With Boltzmann equation in r2SCAN, we obtain for cubic ordered InSb0.125As0.875 [F-43m] (remark: without scattering by electrons) a ratio of κ_L in the most conductive direction to that in the least conductive at 300 K (Boltzmann transport, r²SCAN) of 1.00, a 300 K lattice thermal conductivity (LTC) in the lowest-κ direction from r2SCAN Boltzmann transport calculations of 16.43 W/(m K) and a Tr(κ_L)/3 (r2SCAN, T = 300 K) of 16.4 W/(m K). Calculations on trigonal CaMn2As2 [P-3m1] with Boltzmann equation in r2SCAN (remark: without scattering by spins) yield a ratio of κ_L in the most conductive direction to that in the least conductive at 300 K (Boltzmann transport, r²SCAN) of 1.44, a 300 K lattice thermal conductivity (LTC) in the lowest-κ direction from r2SCAN Boltzmann transport calculations of 5.41 W/(m K) and a Tr(κ_L)/3 (r2SCAN, T = 300 K) of 7 W/(m K). Calculations on trigonal ordered Mg0.8Cd0.2Se [P3m1] with Boltzmann equation in r2SCAN+rVV10 yield a ratio of κ_L in the most conductive direction to that in the least conductive at 300 K (Boltzmann transport, r²SCAN) of 2.72, a 300 K lattice thermal conductivity (LTC) in the lowest-κ direction from r2SCAN Boltzmann transport calculations of 3.68 W/(m K), a mean relative phonon linewidth at 300 K (BTE, r2SCAN) of 1.11 % and an average lattice thermal conductivity at 300 K from the Boltzmann transport equation with r2SCAN of 7.90 W/(m K). Calculations on CaMnO3 [Pnma] with Boltzmann equation in r2SCAN (remark: without scattering by spins) yield a ratio of κ_L in the most conductive direction to that in the least conductive at 300 K (Boltzmann transport, r²SCAN) of 1.06, a 300 K lattice thermal conductivity (LTC) in the lowest-κ direction from r2SCAN Boltzmann transport calculations of 8.25 W/(m K) and a Tr(κ_L)/3 (r2SCAN, T = 300 K) of 8.53 W/(m K). In the lab, it shows a thermal conductivity of 4.15 W/(m K) (295 K). With Boltzmann equation in r2SCAN, we obtain for orthorhombic Cr3BO6 [Pnma] (remark: without scattering by spins) a ratio of κ_L in the most conductive direction to that in the least conductive at 300 K (Boltzmann transport, r²SCAN) of 1.10, a minimum over directions of the r2SCAN lattice thermal conductivity (LTC) at 300 K of 32.67 W/(m K) and an average lattice thermal conductivity at 300 K from the Boltzmann transport equation with r2SCAN of 34.03 W/(m K). With Boltzmann equation in r2SCAN, we obtain for tetragonal BaZnAsF [P4/nmm] a ratio of κ_L in the most conductive direction to that in the least conductive at 300 K (Boltzmann transport, r²SCAN) of 1.46, a 300 K lattice thermal conductivity (LTC) in the lowest-κ direction from r2SCAN Boltzmann transport calculations of 3.16 W/(m K), a mode-averaged phonon linewidth normalized by frequency at 300 K with the r2SCAN meta-GGA of 2.3 % and an average lattice thermal conductivity at 300 K from the Boltzmann transport equation with r2SCAN of 4.13 W/(m K). With Boltzmann equation in r2SCAN, we obtain for cubic PbS2 [Fd-3m] a ratio of κ_L in the most conductive direction to that in the least conductive at 300 K (Boltzmann transport, r²SCAN) of 1.00, a 300 K lattice thermal conductivity (LTC) in the lowest-κ direction from r2SCAN Boltzmann transport calculations of 2.93 W/(m K), a mode-averaged phonon linewidth normalized by frequency at 300 K with the r2SCAN meta-GGA of 4.0 % and an average lattice thermal conductivity at 300 K from the Boltzmann transport equation with r2SCAN of 2.93 W/(m K). Calculations on Cd2OTe [I-42d] with Boltzmann equation in r2SCAN+rVV10 (remark: without scattering by electrons) yield a ratio of κ_L in the most conductive direction to that in the least conductive at 300 K (Boltzmann transport, r²SCAN) of 1.09, a 300 K lattice thermal conductivity (LTC) in the lowest-κ direction from r2SCAN Boltzmann transport calculations of 1.88 W/(m K) and an average lattice thermal conductivity at 300 K (r2SCAN+rVV10) of 1.99 W/(m K). Calculations on Bi2Sb2S3 [R-3m] with Boltzmann equation in r2SCAN+rVV10 (remark: without scattering by electrons) yield a ratio of κ_L in the most conductive direction to that in the least conductive at 300 K (Boltzmann transport, r²SCAN) of 6.47, a smallest principal value of the lattice thermal conductivity tensor at 300 K from r²SCAN with van der Waals interactions of 0.51 W/(m K) and an average lattice thermal conductivity at 300 K from the Boltzmann transport equation with r2SCAN of 2.38 W/(m K). With Boltzmann equation in r2SCAN, we obtain for trigonal YbMg2Bi2 [P-3m1] (remark: without scattering by electrons) a ratio of κ_L in the most conductive direction to that in the least conductive at 300 K (Boltzmann transport, r²SCAN) of 1.34, a 300 K lattice thermal conductivity (LTC) in the lowest-κ direction from r2SCAN Boltzmann transport calculations of 3.41 W/(m K) and a Tr(κ_L)/3 (r2SCAN, T = 300 K) of 3.8 W/(m K). In the lab, YbMg2Bi2 (P-3m1) shows a thermal conductivity of 2.8 W/(m K) (polycrystal, 95% dense, 295 K, less the electrons' part, laser flash). Calculations on monoclinic Mg2CdTe3 [Cc] with Boltzmann equation in r2SCAN yield a ratio of κ_L in the most conductive direction to that in the least conductive at 300 K (Boltzmann transport, r²SCAN) of 1.16, a 300 K lattice thermal conductivity (LTC) in the lowest-κ direction from r2SCAN Boltzmann transport calculations of 4.70 W/(m K), a mean relative phonon linewidth at 300 K (BTE, r2SCAN) of 1.10 % and a Tr(κ_L)/3 (r2SCAN, T = 300 K) of 4.96 W/(m K). With Boltzmann equation in r2SCAN, we obtain for monoclinic Li2PdO3 [C2/m] a ratio of κ_L in the most conductive direction to that in the least conductive at 300 K (Boltzmann transport, r²SCAN) of 1.79, a 300 K lattice thermal conductivity (LTC) in the lowest-κ direction from r2SCAN Boltzmann transport calculations of 4.19 W/(m K), a mean relative phonon linewidth at 300 K (BTE, r2SCAN) of 3.67 %, an average lattice thermal conductivity at 300 K from the Boltzmann transport equation with r2SCAN of 6.09 W/(m K) and a r2SCAN orientationally averaged lattice thermal conductivity κ_lat for 20 nm grains at 300 K of 3.16 W/(m K). With Boltzmann equation in r2SCAN+rVV10, we obtain for graţianite (Bi2MnS4) (remark: without scattering by spins) a ratio of κ_L in the most conductive direction to that in the least conductive at 300 K (Boltzmann transport, r²SCAN) of 2.32, a 300 K lattice thermal conductivity (LTC) in the lowest-κ direction from r2SCAN Boltzmann transport calculations of 0.89 W/(m K) and an average lattice thermal conductivity at 300 K (r2SCAN+rVV10) of 1.43 W/(m K). With Boltzmann equation in r2SCAN, we obtain for Fe2SiSe4 [Pnma] (remark: without scattering by spins) a ratio of κ_L in the most conductive direction to that in the least conductive at 300 K (Boltzmann transport, r²SCAN) of 1.81, a 300 K lattice thermal conductivity (LTC) in the lowest-κ direction from r2SCAN Boltzmann transport calculations of 1.50 W/(m K), an average lattice thermal conductivity at 300 K from the Boltzmann transport equation with r2SCAN of 2.13 W/(m K) and a r2SCAN orientationally averaged lattice thermal conductivity κ_lat for 50 nm grains at 300 K of 1.5 W/(m K). With Boltzmann equation in r2SCAN+rVV10, we obtain for rhombohedral ZnInSbSe [R3m] (remark: without scattering by electrons) a ratio of κ_L in the most conductive direction to that in the least conductive at 300 K (Boltzmann transport, r²SCAN) of 1.00, a 300 K lattice thermal conductivity (LTC) in the lowest-κ direction from r2SCAN Boltzmann transport calculations of 3.77 W/(m K) and an average lattice thermal conductivity at 300 K from the Boltzmann transport equation with r2SCAN of 3.78 W/(m K). With Boltzmann equation in r2SCAN, we obtain for SrGeN [P4/nmm] (remark: without scattering by electrons; metallic, and in good metals electrons carry most of the heat; the lattice part leaves out scattering by electrons, so may be too high) a ratio of κ_L in the most conductive direction to that in the least conductive at 300 K (Boltzmann transport, r²SCAN) of 1.11, a minimum over directions of the r2SCAN lattice thermal conductivity (LTC) at 300 K of 3.90 W/(m K) and an average lattice thermal conductivity at 300 K from the Boltzmann transport equation with r2SCAN of 4.05 W/(m K). With Boltzmann equation in r2SCAN+rVV10, we obtain for tetragonal AgCuZnSiTe4 [I-4] a ratio of κ_L in the most conductive direction to that in the least conductive at 300 K (Boltzmann transport, r²SCAN) of 1.27, a 300 K lattice thermal conductivity (LTC) in the lowest-κ direction from r2SCAN Boltzmann transport calculations of 2.34 W/(m K), a r2SCAN+vdW average phonon linewidth-to-frequency ratio at 300 K of 2.0 % and an average lattice thermal conductivity at 300 K from the Boltzmann transport equation with r2SCAN of 2.76 W/(m K). With Boltzmann equation in r2SCAN, we obtain for orthorhombic La2AlTe [Cmcm] (remark: without scattering by electrons or spins; metallic, and in good metals electrons carry most of the heat; the lattice part leaves out scattering by electrons, so may be too high) a ratio of κ_L in the most conductive direction to that in the least conductive at 300 K (Boltzmann transport, r²SCAN) of 3.49, a 300 K lattice thermal conductivity (LTC) in the lowest-κ direction from r2SCAN Boltzmann transport calculations of 2.89 W/(m K) and an average lattice thermal conductivity at 300 K from the Boltzmann transport equation with r2SCAN of 7.48 W/(m K). Calculations on cubic Ca6ZrS8 [Fm-3m] with Boltzmann equation in r2SCAN yield a ratio of κ_L in the most conductive direction to that in the least conductive at 300 K (Boltzmann transport, r²SCAN) of 1.00, a 300 K lattice thermal conductivity (LTC) in the lowest-κ direction from r2SCAN Boltzmann transport calculations of 5.92 W/(m K), a mode-averaged phonon linewidth normalized by frequency at 300 K with the r2SCAN meta-GGA of 1.0 % and an average lattice thermal conductivity at 300 K from the Boltzmann transport equation with r2SCAN of 5.92 W/(m K). Calculations on kesterite-type Cu2ZnGeTe4 with Boltzmann equation in r2SCAN+rVV10 (remark: without scattering by electrons) yield a ratio of κ_L in the most conductive direction to that in the least conductive at 300 K (Boltzmann transport, r²SCAN) of 1.07, a 300 K lattice thermal conductivity (LTC) in the lowest-κ direction from r2SCAN Boltzmann transport calculations of 9.98 W/(m K) and an average lattice thermal conductivity at 300 K from the Boltzmann transport equation with r2SCAN of 10.43 W/(m K). As measured, it has a thermal conductivity of 3.8 W/(m K) (295 K, less the electrons' part, lattice part). Calculations on tetragonal PbCu2FeTe4 [I-42m] with Boltzmann equation in r2SCAN (remark: without scattering by electrons or spins; metallic, and in good metals electrons carry most of the heat; the lattice part leaves out scattering by electrons, so may be too high) yield a ratio of κ_L in the most conductive direction to that in the least conductive at 300 K (Boltzmann transport, r²SCAN) of 1.20, a 300 K lattice thermal conductivity (LTC) in the lowest-κ direction from r2SCAN Boltzmann transport calculations of 3.52 W/(m K) and an average lattice thermal conductivity at 300 K from the Boltzmann transport equation with r2SCAN of 3.98 W/(m K). Calculations on Cu2BeGeS4 [I-42m] with Boltzmann equation in r2SCAN yield a ratio of κ_L in the most conductive direction to that in the least conductive at 300 K (Boltzmann transport, r²SCAN) of 1.09, a 300 K lattice thermal conductivity (LTC) in the lowest-κ direction from r2SCAN Boltzmann transport calculations of 8.74 W/(m K), a mode-averaged phonon linewidth normalized by frequency at 300 K with the r2SCAN meta-GGA of 2.1 % and an average lattice thermal conductivity at 300 K from the Boltzmann transport equation with r2SCAN of 9.28 W/(m K). Calculations on Ag2InAlTe4 [I-4] with Boltzmann equation in r2SCAN+rVV10 yield a ratio of κ_L in the most conductive direction to that in the least conductive at 300 K (Boltzmann transport, r²SCAN) of 1.08, a 300 K lattice thermal conductivity (LTC) in the lowest-κ direction from r2SCAN Boltzmann transport calculations of 1.38 W/(m K), a r2SCAN+vdW average phonon linewidth-to-frequency ratio at 300 K of 3.8 % and an average lattice thermal conductivity at 300 K from the Boltzmann transport equation with r2SCAN of 1.45 W/(m K). With Boltzmann equation in r2SCAN+rVV10, we obtain for orthorhombic Cu2CdGeTe2Se2 [Fmm2] (remark: without scattering by electrons) a ratio of κ_L in the most conductive direction to that in the least conductive at 300 K (Boltzmann transport, r²SCAN) of 1.30, a 300 K lattice thermal conductivity (LTC) in the lowest-κ direction from r2SCAN Boltzmann transport calculations of 3.07 W/(m K) and an average lattice thermal conductivity at 300 K from the Boltzmann transport equation with r2SCAN of 3.61 W/(m K).